First-principles data

Be2GeSiP4 (I-4, tetragonal), Sb_P center, 1 in every 16 substituted | revTPSS (remark: doubtful: it includes the strain energy of another functional's geometry) | energy of substitution 1.4 eV
CaSc2Zn9 (C2/m, monoclinic), V_Zn^0 center (site 1 of 4), 36-atom cell, μi = μi(pure element) | DFT-LDA (remark: doubtful: it includes the strain energy of another functional's geometry) | formation enthalpy 2.3 eV
SrRu2O6 (P-31m), P substituting for O, 1 in 18 | HSE06 hybrid DFT (remark: doubtful: it includes the strain energy of another functional's geometry) | energy of substitution 1.2 eV
Cu2CdSnS2Se2 (C2, monoclinic), As_Se center, 1 in every 8 substituted | MACE-MPA-0 (machine-learned potential) | energy of substitution 0.9 eV
In3Ga2PSb4 (R3m), (11-20) surface, 8.8 Å film | MACE-MPA-0 (machine-learned potential) | surface energy per unit area 0.3 J m⁻²
YRuIrB2 (I-4m2, tetragonal), Ag_Ru center, 1 in every 5 substituted | r2SCAN meta-GGA | DOS near EF (about ±0.4 eV) 0.304 states/eV per atom
scheelite-type calcium molybdate (I41/a, tetragonal) | r2SCAN meta-GGA | volume per atom 13 Å³/atom; vs observed: volume 12.99 Å³/atom (298 K, diffraction)
Ta4Rh (I4/m), (110) surface, 5.0 Å film | HSE06 hybrid DFT (remark: doubtful: it includes the strain energy of another functional's geometry) | surface energy per unit area 3.6 J m⁻²
Ac2SnAt2, As substituting for Sn in a sheet, 1 in 7 | optB86b-vdW (remark: doubtful) | net magnetic moment of the simulation cell (spin only) 0.000 Bohr magnetons | highest spin moment of any atom 0.000 Bohr magnetons
InAl5P4Sb2 (P3m1, trigonal) | r²SCAN-L (remark: doubtful: the average over energy may be far from the value at the Fermi level itself, and can even change the other way) | DOS near EF (about ±0.4 eV) 0.086 states/eV per atom
Ta2WN3 (P3, trigonal) | optB88-vdW | DOS near EF (about ±0.4 eV) 0.394 states/eV per atom
(101)-oriented Zr5RuFe4 surface (P4/mmm, tetragonal), 6.2 Å slab | PBEsol+DMFT | maximum dynamically screened moment of a d shell in the paramagnetic state 2.383 Bohr magnetons | maximum equal-time d-shell moment 2.633 Bohr magnetons
(100)-oriented LaCuIrGe2 surface (I-4m2, tetragonal), 4.2 Å slab | DFT (PBEsol) | work function Φ 3.9 eV
(010)-oriented TiIrO4 surface (Pmn21, orthorhombic), 9.1 Å slab | DFT-LDA | calculated band gap Eg 0.0 eV
scandium polonide (P63/mmc, hexagonal) | PET-MAD-S 1.6 (machine-learned potential) | heat of formation -0.8 eV/atom
Ru2CoNi2Al3 (R3m, rhombohedral) | r2SCAN meta-GGA | a-axis length 4.123 Å | c-axis length 20.21 Å
Au3Cu4InSn8 (P3m1, trigonal) | HSE06 hybrid DFT | DOS near EF (about ±0.4 eV) 0.344 states/eV per atom
Sn3GeO8 (Immm), (010) surface, 9.9 Å film | DFT-LDA | conduction band minimum below the vacuum level 6.9 eV
ZrNbNi2Si4 (P4mm, tetragonal) | PBEsol+DMFT | calculated band gap Eg 0.0 eV
MgZn5Ge3O12 (P1, triclinic) | DD-RSH-CAM+SOC | calculated band gap Eg 6.5 eV
Cu2NiO3 (Pmmn) | DFT (PBEsol) (remark: not the ground state) | magnetic moment 0.3 Bohr magnetons per atom
(100)-oriented HfTiS4 surface (P21, monoclinic), 17.4 Å slab | r2SCAN meta-GGA | surface energy per unit area 0.5 J m⁻²
copper (C2/m, monoclinic), Fe_Cu center (site 1 of 2), 1 in every 27 substituted | MACE-MPA-0 (machine-learned potential) | energy of substitution 0.7 eV
Cs3NaLa2Ru2O12 (P-4m2, tetragonal) | N12 | volume per atom 16 Å³/atom